formula & symmetry & functional & result & observed \\
\hline
Al$_3$Sc$_2$Gd$_3$O$_{12}$ garnet & - & PBEsol, at the ground state's structure & estimated depth of the Ce³⁺ 5d level below the conduction band edge 0.54 eV & - \\
Ta$_2$Te$_3$ & R$\bar{3}$m & r²SCAN+rVV10 & average volume per atom 24.6 Å³/atom & Ta2Te3 (C2/m): volume = 25.83 Å³/atom (diffraction) \\
YSbSe$_2$ & R$\bar{3}$m & r²SCAN+rVV10 & formation energy per atom -1.22 eV per atom & - \\
Zn$_8$B$_{12}$O$_{25}$ & P$\bar{4}$3m & DFT (PBEsol) & average volume per atom 9.1 Å³/atom & - \\
Al$_4$Si$_{12}$C$_{15}$ & I$\bar{4}$3m & HSE06 hybrid DFT & average volume per atom 11.2 Å³/atom & - \\
HgMgSi$_2$O$_6$ & C2/c & a fit to the RPA's screening (on r²SCAN's bands) & reciprocal screening length 1.42 Å⁻¹ & - \\
SrCa2GeI2 & C2/m & r²SCAN+rVV10 & formation energy per atom -1.30 eV per atom & - \\
Hf$_{12}$Si$_{13}$ & Pmmn & r2SCAN meta-GGA & elongation of the Wulff shape 1.1; flatness of the crystal's equilibrium form 1.1; weighted surface energy γ̄ (Wulff shape) 1.73 J m⁻²; nanoparticle formation energy (size 5 nm) -0.569 eV per atom; Wadell sphericity of the Wulff polyhedron 0.87 & - \\
zinc-blende CdTe & F-43m & r²SCAN+rVV10 & average volume per atom 34.6 Å³/atom & volume = 34.01 Å³/atom (diffraction) \\
PtRuO4 & Cmmm & r2SCAN meta-GGA & largest site-resolved magnetic moment 0.93 Bohr magnetons; saturation magnetic polarisation J$_s$ 0.00 T; spin polarization ratio at the Fermi energy (absolute value) 0.00 %; ferromagnetic stabilization energy relative to the lowest competing magnetic order -84 meV per magnetic atom & - \\
PtK$_3$O$_4$ & P2/c & r2SCAN meta-GGA & formation energy per atom -1.16 eV per atom & - \\
InAl4N5 & I-4 & HSE06 hybrid DFT & calculated VBM–CBM gap 4.16 eV & Al0.8In0.2N (alloy, P63mc): band gap = 4.24 eV (film, along c, 300 K, spectroscopic ellipsometry) \\
CoNiCa$_2$N$_2$ & P4$_2$/mnm & r2SCAN meta-GGA & calculated density 4.25 g cm⁻³; E$_{hull}$ (compound itself excluded from the hull) 9 meV per atom; cohesive energy E$_c$ 4.58 eV per atom; N(E$_F$) 0.23 per eV per atom & - \\
ordered Mg$_{0.6}$Zn$_{0.4}$O & I4/mmm & r2SCAN meta-GGA & formation energy per atom -2.40 eV per atom & - \\
BeAlZr2Te2 & Amm2 & r²SCAN+rVV10 & formation energy per atom -0.68 eV per atom & - \\
HgFe2O4 & Fd-3m & r²SCAN+U & magnetic moment 0.00 Bohr magnetons per atom & - \\